Calculated properties

Task: estimate the vdW-DF2 result for zinc telluride.
Answer: ΔEf -0.52 eV/atom
Measurements on ZnTe (F-43m) find a formation enthalpy of -120.5 kJ/mol, or -0.6244 eV/atom (zincblende, 298 K).

Q: What does PBEsol give for Cs2AgF4 in Cmce?
A: The ΔEf is -2.10 eV/atom.

Q: What does r2SCAN+rVV10 give for SbSeI in Pnma?
A: The average volume per atom is 32.0 A^3/atom.
When it is measured, the volume is 31.15 Å³/atom (diffraction).

Q: What does LDA give for O11Pb2Se2V2 in P-1?
A: The unit-cell parameter a is 6.696 Å, the unit-cell edge length b is 7.040 Å, the length of lattice vector c is 9.629 Å, the α is 96.64 °, the lattice angle β is 93.04 ° and the γ is 95.92 °.

Q: What does PBE give for hcp Zn in P63/mmc?
A: The second-order elastic constant C33 is 58.7 GPa, the second-order elastic constant C44 is 33.6 GPa and the second-order elastic constant C66 is 61.6 GPa.
In experiments on it, the C33 is 62.1 GPa (hexagonal, single crystal, 298 K), the C44 is 38.3 GPa (hcp, single crystal, 298 K) and the C66 is 67 GPa (hcp, single crystal).

Task: estimate the an optimally tuned hybrid with spin-orbit coupling result for PbVO3Cl in Pnma (on the r2SCAN+rVV10 structure).
Answer: theoretical min. direct gap 4.11 eV
As measured, PbVO3Cl (Pnma) has a band gap of 2.25 eV (powder, diffuse reflectance).

Q: What does r2SCANh give for zinc aluminate spinel?
A: The bulk modulus is 218 GPa.
Experimentally, it has a bulk modulus of 207 GPa (gahnite, spinel, 298 K, isothermal, K' fixed at 4, high-pressure X-ray diffraction).

Q: What does revPBE give for TiBe12 in I4/mmm?
A: The second-order elastic constant C33 is 282 GPa, the second-order elastic constant C44 is 123 GPa and the second-order elastic constant C66 is 112 GPa.

Task: estimate the PBE result for MoSi2-type Hf2Cu in I4/mmm.
Answer: average volume per atom 18.8 A^3/atom
Measurements on Hf2Cu (I4/mmm) find a volume of 18.64 Å³/atom (diffraction).

Q: What does r2SCAN+rVV10 give for spinel nickel chromite in Fd-3m?
A: The E_coh is 5.48 eV/atom.

Q: What does r2SCAN0 give for spinel ZnCr2S4 in Fd-3m?
A: The unit-cell parameter a is 10.004 Å.
As measured, ZnCr2S4 (Fd-3m) has a = 9.974 Å (diffraction).

Q: What does revTPSS give for body-centered orthorhombic beryllium hydride?
A: The polycrystalline shear modulus G is 26.8 GPa, the tensile modulus (isotropic) is 57.8 GPa, the aggregate Poisson's ratio is 0.0793, the second-order elastic constant C11 is 42.7 GPa, the second-order elastic constant C12 is -3.1 GPa and the second-order elastic constant C13 is 0.2 GPa.

Task: estimate the PBEsol result for In2Li2S6Si in Cc.
Answer: ΔEf -0.88 eV/atom

Task: estimate the PBE result for bismuth selenoiodide in Pnma (remark: it relaxed far from the starting structure).
Answer: theoretical min. direct gap 1.61 eV
Experimentally, BiSeI (Pnma) has a smallest direct gap of 1.39 eV (film, room-temperature photoluminescence peak).

Q: What does SCAN give for Au2Hf in I4/mmm?
A: The ΔEf is -0.76 eV/atom.

Task: estimate the SCAN result for CeP2S7Tl2 in P2_1/c.
Answer: unit-cell parameter a 9.451 Å, unit-cell edge length b 6.735 Å, length of lattice vector c 20.667 Å and lattice angle β 108.74 °

Task: estimate the G0W0 from r2SCAN result for InI in Cmcm (on the r2SCAN+rVV10 structure).
Answer: theoretical electronic band gap 1.93 eV

Q: What does r2SCAN give for Cs2O12TeW3 in P6_3?
A: The second-order elastic constant C33 is 49.7 GPa, the second-order elastic constant C44 is 19.2 GPa and the second-order elastic constant C66 is 46.7 GPa.

Q: What does SCAN give for Cs2PdSe8 in I41/acd?
A: The ΔEf is -0.59 eV/atom.

Task: estimate the LAK result for rock-salt SrS in Fm-3m.
Answer: Γ-point TO mode frequency 190 cm⁻¹
Experiment gives SrS (Fm-3m) a zone-centre TO phonon of 185 cm⁻¹.

Task: estimate the PBEsol result for FeGeH6O6 in P1.
Answer: bulk modulus 94 GPa
As measured, FeGeH6O6 (tetragonal stottite, P42/n) has a bulk modulus of 78.4 GPa (single crystal, 300 K, high-pressure single-crystal X-ray diffraction).

Q: What does BEEF-vdW give for Cd4I3P2 in Pbca?
A: The average volume per atom is 30.9 A^3/atom.
In the lab, it shows a volume of 28.83 Å³/atom (diffraction).

Task: estimate the PBE result for table salt.
Answer: second-order elastic constant C33 47.3 GPa, second-order elastic constant C44 12.4 GPa and second-order elastic constant C66 12.4 GPa
In experiments on NaCl (Fm-3m), the C44 is 12.8 GPa (halite, single crystal, 298 K) and the C66 is 12.8 GPa (single crystal).

Task: estimate the vdW-DF2 result for layered monoclinic germanium(IV) sulfide.
Answer: ΔEf -0.32 eV/atom
Experiment gives it a formation enthalpy of -125 kJ/mol, or -0.431 eV per atom (at 298 K, by fluorine bomb calorimetry).